Computed values

## titanium monosilicide (TiSi) (Cmmm, no. 65), (001) biaxial strain, ε = +3%
DFT-LDA results
remark: doubtful
energy difference ΔE with respect to the unstrained lattice: 14.38 meV/atom

## BiTiPb2O6 (Fm-3m, no. 225), P = 4 GPa
MACE-MPA-0 (machine-learned potential) results
mean atomic volume: 14.0 Å³ per atom

## B2 ScAg (Pm-3m, no. 221)
MS2 results
DOS within ~0.2 eV of EF: 0.725 states/eV per atom
mean carrier speed at the Fermi energy: 5.229 10⁵ m/s

## VZr2HfO8 (Pmm2, no. 25)
MACE-MPA-0 (machine-learned potential) results
mean atomic volume: 11.2 Å³ per atom

## cubic zirconia, P = 6 GPa
DFT-LDA results
mean atomic volume: 10.4 Å³ per atom
measured: ZrO2 (Fm-3m) at ambient pressure: volume = 10.99 Å³/atom (diffraction)

## vacancy-ordered double perovskite cesium tellurium chloride
DFT (PBEsol) results
average electron effective mass: 0.62 m_e

## CaZnGeSb2 (P-6m2)
DFT-LDA results
E_form: -0.19 eV/atom

## HfSiC2 (P3m1)
AM05 results
remark: doubtful
hole eff. mass (directional harmonic avg.): 1.314 m_e